Ag₃Al₅ (space group Cm, #8) ((001) biaxial strain, ε = -2%) was studied in HSE06, where its calculated band gap equals 0.00 eV.
Within HSE06, S₃SrY₂ (space group P-3m1, #164) (P3m1 chemical order, 17% hetero-pairs) is found to have a calculated band gap of 0.00 eV.
Within r2SCAN, CaBi2HfO6 (space group P-6m2) (remark: doubtful: two programs disagree under PBEsol) is found to have a calculated band gap of 0.98 eV.
Within optB88-vdW+SOC, Al₆CrZr (space group P4/mmm, #123) is found to have a calculated band gap of 0.00 eV.
IrLaSn₂ (space group Cmcm, #63) (constrained to the LaIrGa₂ lattice) was studied in HSE06, where its calculated band gap equals 0.00 eV.
Within optB86b-vdW, Hf₂Mn₃Mo (space group R-3m, #166) is found to have a calculated band gap of 0.00 eV.
Hf3Ta3Si4 (space group Amm2) (+2% uniaxial strain along [100]) was studied in optB88-vdW, where its calculated band gap equals 0.00 eV.
Within HSE06, Mg₅RhZn (space group P4/mmm, #123) is found to have a calculated band gap of 0.00 eV.
Within r2SCAN0, O₅V₂ (space group Pbam, #55) is found to have a calculated band gap of 3.50 eV. In the lab, O5V2 (phase not stated) shows an optical gap of 2.2 eV (undoped).
Ru4AuGa5 (space group P4/mmm) was studied in r2SCAN+SOC, where its calculated band gap equals 0.00 eV.
Within HSE12s, Cu₃Pt₄ (space group R3, #146) is found to have a calculated band gap of 0.00 eV.
Br₂IK (space group R-3m, #166) was studied in PBEsol, where its calculated band gap equals 1.81 eV.
ZnGa2S2TeSe (space group P1) (+1.6% uniaxial strain along [001]) was studied in HSE06, where its calculated band gap equals 2.51 eV.
Within HSE06, Bi₂O₆Te (space group Cmce, #64) (-1% axial strain in the [010] direction) is found to have a calculated band gap of 2.77 eV.
Within HSE06+D3, Ga₂S₄Zn (space group P-3m1, #164) is found to have a calculated band gap of 1.63 eV.
Within r2SCAN, AlIrLiNb (space group F-43m, #216) is found to have a calculated band gap of 0.28 eV.
Within LDA, NbSe₈Ta₂W (space group Pmm2, #25) ((010) biaxial strain, ε = +1.5%) is found to have a calculated band gap of 0.00 eV.
Within revTPSS, CBr4 (space group C2/c) (at 8 GPa) is found to have a calculated band gap of 2.44 eV.
Within HSEsol, Al₂MgO₄ (space group R3m, #160) is found to have a calculated band gap of 6.74 eV.
Within HSE06, Al₅As₃Ga₂P₄ (space group R3m, #160) (+1.5% (10-10) biaxial strain, out-of-plane dimension fixed) is found to have a calculated band gap of 1.87 eV.
Within r2SCAN, MgS₂Sn (space group P4/nmm, #129) is found to have a calculated band gap of 0.91 eV.
Al4SiC4 (space group P63mc) (-1% uniaxial strain along [0001]) was studied in r2SCAN, where its calculated band gap equals 1.47 eV. When unstrained Al4SiC4 (hexagonal wurtzite-type Al4SiC4, P63mc) is measured, the band gap is 2.5 eV (phase modulated spectroscopic ellipsometry).
Within r2SCAN, Cd₃MgTe₄ (space group P-4m2, #115) (constrained to the MgZn₃Te₄ lattice) is found to have a calculated band gap of 2.08 eV.
Mo₂Ru₃W₃ (space group Pm, #6) was studied in r2SCAN, where its calculated band gap equals 0.00 eV.
Within PBE0, chalcopyrite CuGaTe2 (space group I-42d) (-1.5% uniaxial strain along [100]) is found to have a calculated band gap of 1.91 eV. In the lab, unstrained CuGaTe2 (I-42d) shows a band gap of 1.2 eV.
B₃Mn₂ (space group Cmcm, #63) (FM) was studied in HSE06, where its calculated band gap equals 0.00 eV.
Within HSE06, CoPt₅ (space group C2/m, #12) (external pressure of 16 GPa) is found to have a calculated band gap of 0.00 eV.
Within vdW-DF3-opt2, BaO₆Ta₄ (space group P4/mmm, #123) is found to have a calculated band gap of 0.00 eV.
LiO₄RbW (space group P6₃, #173) was studied in GW (G0W0 from HSE06), where its calculated band gap equals 7.28 eV.
Within LDA, As₇B₃Ga₄ (space group R3m, #160) is found to have a calculated band gap of 0.40 eV.
MoS₂Se₂Sn (space group Pm, #6) (external pressure of 8 GPa) was studied in BEEF-vdW, where its calculated band gap equals 0.00 eV.
Within GLLB-SC, BaCaZnS3 (space group Cmcm) is found to have a calculated band gap of 4.20 eV.